Calculated properties

crystal & space group & case & theory & remark & result & lab value \\
\hline
PdPtCoFe & Pmmm & - & PBEsol & - & formation energy per atom -0.1 eV per atom & - \\
Er & Fm-3m & -1.6% uniaxial strain along [001] & MACE-MPA-0 (machine-learned potential) & - & E$_{strained}$ − E$_{unstrained}$ 1.113 meV atom⁻¹; tension-positive uniaxial stress -0.727 GPa & - \\
Mo$_{6}$W & R$\bar{3}$ & - & PBEsol & - & atomic volume 15 Å3/atom & - \\
hexagonal La2O3 & P-3m1 & - & PBEsol & - & K$_{0}$ 124 GPa & bulk modulus 113 GPa (powder, high-pressure equation of state) \\
HgFePb$_{2}$O$_{4}$ & P4/mmm & - & r2SCAN & - & magnetic moment per atom 0.4 Bohr magnetons per atom & - \\
ZrTiS2Se2 & P3m1 & -1.5% biaxial strain in the (0001) plane & HSE06 & doubtful: the step to a band edge, which was taken from another method's bands, may not hold here & calculated band gap E$_{g}$ 0.2 eV & - \\
B1 KI & - & uniaxial strain ∥ [110]: -1.5%, transverse dimensions constant & GW (G0W0 from LDA) & - & calculated minimum direct band gap 6.055 eV & unstrained KI (Fm-3m): band gap 6.3 eV (direct) \\
ZnHgSSe & Pmm2 & - & PBEsol & doubtful: the gap is so narrow that the bands may be crossed or inverted & calculated band gap E$_{g}$ 0.1 eV & - \\